First-principles data

We ran the relaxation of a second structure type (r²SCAN) on half-Heusler ZrCoSb in F-43m and found that its calculated Kohn–Sham gap of the PbFCl-type phase is 0.00 eV. We ran r²SCAN on chalcopyrite CuInSe2 and found that its formation energy is -0.56 eV atom⁻¹. In the lab, it shows a formation enthalpy of -200 kJ/mol, or -0.52 eV/atom. When FeGe3Mn4 in P-31m, trigonal is calculated with r²SCAN, the volume is 13.9 Å³ per atom. We ran r²SCAN+U on the (0001) surface of MoO6Y3 in R-3, rhombohedral (remark: may be polar) and found that its γ_surf is 1.45 J/m^2. When cubic Laves phase HfNi2 is calculated with GGA-PBEsol, the modulus of rigidity (G) is 94 GPa and the Young's modulus of elasticity is 243 GPa. When the (110) surface of CoNiScSn in F-43m, cubic is calculated with r²SCAN, the γ_surf is 1.56 J/m^2. When Mg3NSb in Pm-3m, cubic is calculated with HSE, the calculated E_g (direct) is 1.56 eV. Experiment gives Mg3NSb (Pm-3m) a smallest direct gap of 1.3 eV (film, 295 K, optical absorption onset). We ran HSE on SrV4O8 in C2/m (remark: the magnetic order is undecided) and found that its largest local moment is 1.49 μB, its net magnetization is 0.39 T and its magnetic energy difference ΔE = E_other − E_FM (lowest-energy other order) is 0.0 meV per magnetic atom. We ran r²SCAN+DMFT at 600 K with a fixed double counting, paramagnetic on Fe3NiSi in R-3m, rhombohedral (double counting: fixed, bands: r2scan, kelvin: 600) and found that its paramagnetic DMFT band gap is 0.0 eV, its DMFT long-time local moment along one axis in the paramagnetic state, maximum over sites is 2.29 μB and its maximum root-mean-square z component of the instantaneous local moment in DMFT is 2.57 μB. We ran the RPA on formation and cohesion (on r²SCAN's orbitals) on behierite (BO4Ta) and found that its atomisation energy per atom within the random phase approximation (RPA) is 6.81 eV atom⁻¹ and its formation energy in the random phase approximation is -2.90 eV atom⁻¹. When RbCO2F in P21/c is calculated with HSE, the calculated band gap E_g is 7.24 eV. When MnNb8 in I4/mmm, tetragonal is calculated with r²SCAN, the bulk modulus B is 151 GPa. When ordered ReSe0.5S1.5 in P-1, triclinic is calculated with r²SCAN, the volume is 20.2 Å³ per atom. When CdAlSbTe in R3m is calculated with G0W0@HSE06, the minimum direct energy gap E_g from HSE06-based G₀W₀ is 2.13 eV and the smallest vertical gap relative to the band gap E_g, both from HSE06-based G₀W₀ is 0.00 eV. When Cu3InO6 in Cmmm is calculated with r²SCAN+U, the bulk modulus B is 187 GPa. When GdO16V4Y3 in C222, orthorhombic is calculated with r²SCAN (remark: not an altermagnet), the current spin polarization along the optimal direction is 0.00 %, the largest altermagnetic band splitting is 0.00 eV and the average AM spin splitting is 0.000 eV. We ran r²SCAN on CoMnP2 in Pmc21, orthorhombic and found that its formation energy is -0.52 eV atom⁻¹. When Cu3Zn in I4/mmm is calculated with r²SCAN, the net spin moment is 0.00 Bohr magnetons per atom. When C2PaY in R-3m, rhombohedral is calculated with r²SCAN, the density ρ is 8.54 g/cm^3, the E_hull (compound itself excluded from the hull) is -47 meV per atom, the E_coh per atom is 7.01 eV atom⁻¹ and the N(E_F) is 0.13 per eV per atom. We ran r²SCAN on B1 GaP and found that its formation energy is -0.03 eV atom⁻¹. In the lab, GaP (F-43m) shows a formation enthalpy of -103.8 kJ/mol (from red phosphorus). We ran r²SCAN on InAl3As4 in P-43m and found that its modulus of rigidity (G) is 40 GPa and its Young's modulus of elasticity is 101 GPa. When La2MgO4 in Cmce, orthorhombic is calculated with HSE, the formation energy is -3.26 eV atom⁻¹. When AsBeNaO4 in R3, rhombohedral is calculated with r²SCAN, the formation energy is -2.04 eV atom⁻¹. We ran r²SCAN on LN-type O3SnZn and found that its calculated band gap volume deformation potential is -6.88 eV, its dE_g/dP is 35.6 meV per GPa and its calculated direct-gap volume deformation potential a_V is -6.88 eV.